Calculated properties

Formula & Space group & Method & Remark & Result & experimental value \\
\hline
ML α-In$_{2}$Se$_{3}$ (tetrahedral In down) supported on Tl(10$\bar{1}$0) & - & r²SCAN+rVV10 & - & ideal work of separation (unrelaxed) 0.349 J/m²; interlayer spacing at the contact 2.92 Å; WF of the contact 3.65 eV; vacuum-level shift ΔE$_{vac}$ upon sheet adsorption 1.77 eV & - \\
Pnma SrSnO3(010) on P21/c Ca3WO6(001) & - & r²SCAN+rVV10 with HSE06 band edges & - & VBM of SrSnO$_{3}$ relative to Ca$_{3}$WO$_{6}$ 0.137 eV; CBM of SrSnO$_{3}$ relative to Ca$_{3}$WO$_{6}$ -0.909 eV & - \\
hexagonal Hf(10$\bar{1}$1)/B1 MgO(100) contact & - & r²SCAN+rVV10 with HSE06 band edges & this method failed a lab check: a barrier's change between two metals on one substrate & φ$_{Bn}$ 2.13 eV; φ$_{Bp}$ 4.56 eV & - \\
WO$_{3}$ (tungsten trioxide) & No. 129 & DFT (r2SCAN) & - & mean atomic volume 13.9 Å^3/atom & volume = 13.83 Å³/atom (diffraction) \\
P4/nmm HfSiS(001) on Fm-3m KH(100) & - & r²SCAN+rVV10 & - & minimum atom–atom distance between film and substrate 3.40 Å; dipole-induced potential shift at the interface 0.902 eV & - \\
Pm-3m SrTiO3(100) on I-42d CuAlTe2(001) & - & r²SCAN+rVV10 with HSE06 band edges & - & VBM of SrTiO$_{3}$ relative to CuAlTe$_{2}$ 0.168 eV; CBM of SrTiO$_{3}$ relative to CuAlTe$_{2}$ 1.39 eV & - \\
rosiaite-type PbSb$_{2}$O$_{6}$(10$\bar{1}$1) with a hexagonal Nb$_{5}$N$_{6}$(10$\bar{1}$2) overlayer & - & r²SCAN+rVV10 & - & minimum atom–atom distance between film and substrate 1.96 Å; dipole-induced potential shift at the interface -1.43 eV & - \\
cubic CdSe(100) grown on tetragonal RbN$_{3}$(001) & - & r²SCAN+rVV10 with HSE06 band edges & - & VBM of CdSe relative to RbN$_{3}$ 0.479 eV; CBM of CdSe relative to RbN$_{3}$ -3.69 eV & - \\
cubic SrSe(100) grown on cubic PbTe(100) & - & r²SCAN+rVV10 with HSE06 band edges & - & VBM of SrSe relative to PbTe -1.25 eV; CBM of SrSe relative to PbTe 1.31 eV & - \\
Zr/InAs(100) metal-semiconductor junction & - & r²SCAN with HSE06 band edges & this method failed a lab check: a barrier's change between two contacts on one III–V crystal; this method failed a lab check: a barrier's change between two nitrides or other such compounds on Si or Ge & φ$_{Bn}$ -0.428 eV; φ$_{Bp}$ 0.678 eV & - \\
Li$_{2}$ZnBe$_{3}$B$_{2}$O$_{8}$ & No. 81 & DFT (r2SCAN) & - & K$_{0}$ 194 GPa & - \\
hexagonal GaN(10$\bar{1}$0) grown on orthorhombic ScAlN$_{2}$(010) [wurtzite (10-10)] & - & r²SCAN+rVV10 with HSE06 band edges & - & VBM of GaN relative to ScAlN$_{2}$ 0.444 eV; CBM of GaN relative to ScAlN$_{2}$ -0.566 eV & - \\
rhombohedral Sb$_{2}$Te$_{3}$(0001) grown on rhombohedral Bi$_{2}$Te$_{3}$(0001) & - & r²SCAN+rVV10 with HSE06 band edges & - & VBM of Sb$_{2}$Te$_{3}$ relative to Bi$_{2}$Te$_{3}$ 0.513 eV; CBM of Sb$_{2}$Te$_{3}$ relative to Bi$_{2}$Te$_{3}$ 0.463 eV & - \\
Ba$_{4}$N$_{2}$Br & No. 166 & r²SCAN+rVV10 & - & shear modulus μ 6 GPa; Young's modulus 17 GPa & - \\
tetragonal PtS(110) with a tetragonal YPO$_{4}$(110) overlayer & - & r²SCAN+rVV10 & - & W$_{sep}$ 0.526 J/m²; minimum atom–atom distance between film and substrate 2.17 Å; dipole-induced potential shift at the interface -0.683 eV & - \\
LaSi$_{2}$/BP(001) metal-semiconductor junction & - & DFT (r2SCAN) & - & interfacial energy per unit area (γ$_{int}$) 0.188 J/m² & - \\